First-principles data

When a Bi_Mo center in wolframite-type MgMoO4 (1 in 4) is calculated with hybrid DFT (HSE06), the computed max. energy gap near EF is 2.761 eV, the computed energy of the lowest unoccupied state relative to the highest occupied state is 0.000 eV, the total spin magnetic moment of the cell is 1 Bohr magnetons and the highest spin moment of any atom is 0.385 Bohr magnetons. Experiment gives undoped MgMoO4 (C2/m) a band gap of 4.97 eV (single crystal, optical absorption edge).
When a S_O center (5-fold site) in γ-Ba4Ta2O9 in P63/m (1 in 18) is calculated with hybrid DFT (HSE06), the computed max. energy gap near EF is 4.352 eV and the computed energy of the lowest unoccupied state relative to the highest occupied state is 4.352 eV.
When a neutral Va_Sr center (site 2 of 2) in Sr4RuGaO8 in Cmmm (28-atom cell) is calculated with PBE0-1/3 (remark: not the ground state; doubtful: the run may have ended in a false, metastable or unconverged electronic or spin state), the computed max. energy gap near EF is 0.937 eV, the computed energy of the lowest unoccupied state relative to the highest occupied state is 0.000 eV and the highest spin moment of any atom is 1.612 Bohr magnetons.
When a Te_Se center (next to 3 Hf) in Hf3ZrS4Se4 in P2/m (1 in 8) is calculated with SCAN+rVV10, the computed max. energy gap near EF is 0.411 eV and the computed energy of the lowest unoccupied state relative to the highest occupied state is 0.411 eV.
When YSc2AlO6 in R3 is calculated with hybrid DFT (HSE06), the computed max. energy gap near EF is 6.255 eV and the computed energy of the lowest unoccupied state relative to the highest occupied state is 6.255 eV.
When an As_Sn center in inverse perovskite Sr3SnO (25% As) is calculated with hybrid DFT (HSE06), the computed max. energy gap near EF is 0.373 eV and the computed energy of the lowest unoccupied state relative to the highest occupied state is 0.000 eV.
We ran DFT (PBEsol) on Cl substituting for S in a sheet of MoSSe (1 in 12) and found that its computed max. energy gap near EF is 1.550 eV and its computed energy of the lowest unoccupied state relative to the highest occupied state is 0.000 eV.
When ScO in R-3m is calculated with r2SCAN0+SOC (remark: doubtful), the computed max. energy gap near EF is 0.818 eV and the computed energy of the lowest unoccupied state relative to the highest occupied state is 0.818 eV.
When a neutral Va_Rb center (7-fold site) in Rb2AgPS4 in P-1 (32-atom cell) is calculated with hybrid DFT (HSE06), the computed max. energy gap near EF is 3.287 eV and the computed energy of the lowest unoccupied state relative to the highest occupied state is 0.000 eV. As measured, undoped Rb2AgPS4 (P-1) has a band gap of 2.6 eV (298 K, diffuse reflectance).
We ran DFT (LDA) on P substituting for Se (next to 2 Pt and 1 Te) in Pt2SSe2Te in P21 (12.5% P) and found that its computed max. energy gap near EF is 0.649 eV and its computed energy of the lowest unoccupied state relative to the highest occupied state is 0.000 eV.
We ran OFR2 on a neutral Va_Mg center (site 2 of 2) in Mg3MoN4 in C2/m (48-atom cell) (remark: doubtful: the moment doesn't fit the electron count, so bands are partly filled on this k-mesh) and found that its computed max. energy gap near EF is 1.700 eV and its computed energy of the lowest unoccupied state relative to the highest occupied state is 0.000 eV.
We ran DFT (r2SCAN) on Ge2STe in R3m and found that its computed max. energy gap near EF is 0.366 eV and its computed energy of the lowest unoccupied state relative to the highest occupied state is 0.366 eV.
When CuZnF5 in C2/c is calculated with hybrid DFT (HSE06) (remark: not the ground state), the computed max. energy gap near EF is 3.311 eV, the computed energy of the lowest unoccupied state relative to the highest occupied state is 2.236 eV and the highest spin moment of any atom is 1.332 Bohr magnetons.
When Al2GeTe in I-42d is calculated with optB86b-vdW, the computed max. energy gap near EF is 1.064 eV and the computed energy of the lowest unoccupied state relative to the highest occupied state is 1.064 eV.
We ran DFT (LDA) on a Sb_Mg center (12-fold site) in MgB7 in C2/m (1 in 8) (remark: doubtful) and found that its computed max. energy gap near EF is 0.430 eV. Experimentally, undoped MgB7 (Imma) has a band gap of 1.9 eV (single crystal, UV-vis spectroscopy).
When half-Heusler NaCdAs is calculated with hybrid DFT (HSE06), the computed max. energy gap near EF is 0.303 eV and the computed energy of the lowest unoccupied state relative to the highest occupied state is 0.303 eV.